Calculated properties

When tetragonal barium carbide in I4/mmm, No. 139 is calculated with revPBE+D3, the formation enthalpy is 0.06 eV/atom. Experimentally, it has a formation enthalpy of -17.7 kcal/mol (298 K). When sodium sulfite in P-3, No. 147 is calculated with vdW-DF3-opt2, the volume is 13.1 Å³/atom. Experiment gives Na2SO3 (P-3) a volume of 13.10 Å³/atom (diffraction). We ran r2SCAN-L on MnP-type iridium monosilicide in Pnma, No. 62 and found that its length of lattice vector a is 5.545 Å, its b lattice parameter is 3.330 Å and its c-axis lattice parameter is 6.239 Å. In the lab, IrSi (Pnma) shows a = 5.558, b = 3.211, c = 6.273 Å (diffraction, on the paper's own axes). We ran revPBE+D3 on tetraindium triselenide in Pnnm, No. 58 and found that its formation enthalpy is -0.41 eV/atom. We ran PBEsol on fluorite-type strontium chloride in Fm-3m, No. 225 and found that its length of lattice vector a is 6.908 Å. As measured, SrCl2 (Fm-3m) has a = 6.99 Å (CaF2 type). We ran PBE+D3 on rock salt hafnium carbide in Fm-3m, No. 225 and found that its bulk modulus K is 244 GPa. As measured, it has a bulk modulus of 242 GPa (B1 NaCl, 298 K). When EuIrGe3 in I4mm, No. 107 is calculated with HSE06, the stiffness matrix element C33 is 172 GPa, the stiffness matrix element C44 is 42.2 GPa and the stiffness matrix element C66 is 45.8 GPa. We ran B3LYP on LiF in Fm-3m and found that its highest vibrational frequency at Γ including longitudinal-transverse optical splitting is 641 cm^-1 and its ω_LO(q → 0) is 641 cm^-1. As measured, it has a zone-centre LO phonon of 665 cm⁻¹ (infrared optical spectra). We ran vdW-DF3-opt2 on Bi12TiO20 in I23, No. 197 and found that its bulk modulus K is 60 GPa. We ran LAK on fluorite-type lutetium dihydride in Fm-3m, No. 225 and found that its volume is 10.7 Å³/atom. In experiments on it, the volume is 10.62 Å³/atom (diffraction). When spinel Sn3N4 in Fd-3m (on the r2SCAN structure) is calculated with HSE06, the calculated VBM–CBM gap is 1.64 eV. In the lab, Sn3N4 (Fd-3m) shows a band gap of 1.55 eV (γ, spinel). When yuanjiangite (AuSn) is calculated with revPBE, the length of lattice vector a is 4.448 Å and the c-axis lattice parameter is 5.703 Å. Experiment gives it a = 4.35, c = 5.55 Å (NiAs type (B8)).